With r2SCAN, we obtain for Tl₂Pb₂Ge₂O₇ in P3̄m1, #164 a formation energy of -1.43 eV per atom. With HSE06+D3, we obtain for NaLiS in P4/nmm, #129 a formation energy of -1.46 eV per atom. With r2SCAN+rVV10, we obtain for NiBi6Br in C2/m (no spin) a formation energy of -0.09 eV per atom. Calculations on Th₂PtGe₂ in P4̄m2, #115 with r2SCAN yield a formation energy of -0.96 eV per atom. With r2SCAN, we obtain for SrZn₂ in P6₃/mmc, #194 a formation energy of -0.20 eV per atom. With r2SCAN, we obtain for ScZr₂Ga₂ in P4/mbm, #127 a formation energy of -0.62 eV per atom. Calculations on BiSbI₂ in C2/m, #12 with r2SCAN+rVV10 yield a formation energy of -0.31 eV per atom. With r2SCAN+rVV10, we obtain for Tl₃Cu₂Te₆ in I4/mmm, #139 a formation energy of -0.15 eV per atom. Calculations on Ba₂Ca₂TlBi in P4mm, #99 with r2SCAN yield a formation energy of -0.73 eV per atom. Calculations on SrGaSbO in P3m1, #156 with r2SCAN yield a formation energy of -1.62 eV per atom. Calculations on ordered ScTe₀.₅Se₀.₅ in P6̄m2, #187 with optB86b-vdW yield a formation energy of -1.43 eV per atom. With r2SCAN+rVV10, we obtain for K₂Sb in R3̄m, #166 a formation energy of -0.55 eV per atom. With r2SCAN, we obtain for Cs₃ReN₃ in C2/m, #12 a formation energy of -0.43 eV per atom. With r2SCAN, we obtain for Sr₆Si₂NH in C2/m, #12 a formation energy of -0.59 eV per atom. Calculations on In₂TaS₂ in R3̄m, #166 with vdW-DF-cx yield a formation energy of -0.71 eV per atom. Calculations on TiO(SO4) in Cmc21 with r2SCAN+D4 yield a formation energy of -2.26 eV per atom. As measured, TiO(SO4) (phase not stated) has a formation enthalpy of -1637 kJ/mol (298 K). Calculations on TbPd₂PtSi in P4mm, #99 with r2SCAN yield a formation energy of -1.03 eV per atom. With r2SCAN+rVV10, we obtain for YScTe₂ in P3̄m1, #164 a formation energy of -1.46 eV per atom. With r2SCAN, we obtain for Y2AsS in R-3m a formation energy of -2.07 eV per atom. With r2SCAN+rVV10, we obtain for Ge₂HI in P3m1, #156 a formation energy of -0.01 eV per atom. With PBEsol, we obtain for perovskite-type LaRh₃B a formation energy of -0.68 eV per atom. With PBEsol, we obtain for Li₂RhBi in F4̄3m, #216 a formation energy of -0.37 eV per atom. With r2SCAN, we obtain for CsTe₂O₆ in R3̄m, #166 a formation energy of -1.29 eV per atom. Calculations on Ge2ICl3 in Pm with r2SCAN+rVV10 yield a formation energy of -0.75 eV per atom. Calculations on Cu₃TeS₂ in P3m1, #156 with r2SCAN yield a formation energy of -0.12 eV per atom. Calculations on Pb₂ZrSn₄F₁₆ in C2/c, #15 with r2SCAN+rVV10 yield a formation energy of -2.85 eV per atom. With PBE, we obtain for lanthanum sulfide bromide in P4/nmm, #129 a formation energy of -2.10 eV per atom. Calculations on Cs₂HgP₄O₁₂ in I4̄, #82 with r2SCAN+rVV10 yield a formation energy of -2.19 eV per atom. With r2SCAN+rVV10, we obtain for PdSi₃P₄ in I4̄2m, #121 a formation energy of -0.25 eV per atom. Calculations on TiGe₂O₆ in P312, #149 (no spin) with r2SCAN+rVV10 yield a formation energy of -2.24 eV per atom. With r2SCAN+rVV10, we obtain for NaBa2IO6 in Fm-3m a formation energy of -2.08 eV per atom. Calculations on potassium tetrabromoplatinate(II) in P4/mmm, #123 with rev-vdW-DF2 yield a formation energy of -1.13 eV per atom. When K2PtBr4 (P4/mmm) is measured, the formation enthalpy is -915.2 kJ/mol (298.15 K, National Bureau of Standards selected thermochemical value).